| compound | space group | system | theory | remark | result | measured |
|---|---|---|---|---|---|---|
| AlBP2 | No. 156 | +1% biaxial (11-20) strain at constant perpendicular cell length | DFT-PBE | - | hole effective mass (harmonic mean over directions) 0.407 m0; energy relative to the unstrained structure 2.727 meV atom⁻¹; direction-averaged in-plane stress σip (positive for tension) 2.714 GPa | - |
| cubic zinc monoselenide | - | -2% [001] uniaxial strain | DFT (LDA) | - | hole effective mass (harmonic mean over directions) 0.196 m0 | unstrained ZnSe (zincblende, F-43m): hole mass 0.6 m_e (300 K) |
| AlGaN2 | No. 160 | under 4.5 GPa pressure | GLLB-SC | - | hole effective mass (harmonic mean over directions) 0.582 m0 | - |
| Cu2O (red copper oxide) | No. 224 | +1% (001) biaxial strain | RPBE | - | hole effective mass (harmonic mean over directions) 0.397 m0 | unstrained Cu2O (cuprite, Pn-3m): hole mass 0.575 m_e (time-resolved cyclotron resonance) |
| Na3As-type trilithium phosphide | - | - | PBE+D3 | - | hole effective mass (harmonic mean over directions) 0.677 m0 | - |
| cubic boron monoarsenide | - | +1.5% [111] uniaxial strain | DFT (LDA) | - | hole effective mass (harmonic mean over directions) 0.230 m0 | - |
| PbCl2 (plumbous chloride) | No. 225 | same cell size and shape as BaCl2 | rSCAN | doubtful | hole effective mass (harmonic mean over directions) 1.874 m0 | - |
| wurtzite ZnS | P63mc | +1% biaxial strain in the (0001) plane | PBEsol+D3(BJ) | - | hole effective mass (harmonic mean over directions) 0.404 m0; energy relative to the unstrained structure 1.802 meV atom⁻¹; direction-averaged in-plane stress σip (positive for tension) 1.604 GPa | unstrained ZnS (P63mc): hole mass 0.49 m_e (in the basal plane, top) |
| Na2O (sodium monoxide) | No. 225 | -2% [001] uniaxial strain | LAK | doubtful | hole effective mass (harmonic mean over directions) 1.711 m0 | - |
| CdZn2Se2Te | P3m1 | - | DFT-PBE | - | hole effective mass (harmonic mean over directions) 0.176 m0; G_Hill 20.62 GPa; E_Hill 54.06 GPa; c11 78.69 GPa; c12 32.63 GPa | - |
| antifluorite disodium telluride | - | under 2 GPa pressure | r2SCAN+D3(BJ) | doubtful | hole effective mass (harmonic mean over directions) 0.707 m0 | - |
| B1 sodium bromide | - | - | DFT-r2SCAN | - | hole effective mass (harmonic mean over directions) 1.041 m0 | - |
| Li8Se3O | Pm-3m | - | DFT-PBE | doubtful | hole effective mass (harmonic mean over directions) 0.888 m0 | - |
| In2AlP2As | I-4m2 | - | DFT-PBEsol | - | hole effective mass (harmonic mean over directions) 0.158 m0; G_Hill 33.52 GPa; E_Hill 86.56 GPa; c11 122.8 GPa; c12 32.38 GPa | - |
| T2-Al2MgC2 | No. 164 | - | DFT-PBEsol | - | hole effective mass (harmonic mean over directions) 0.607 m0; G_Hill 94.98 GPa; E_Hill 231.9 GPa; c11 337.9 GPa; c12 90.09 GPa | - |
| AlYN2 | No. 156 | - | PBEsol+SOC | - | hole effective mass (harmonic mean over directions) 1.952 m0 | - |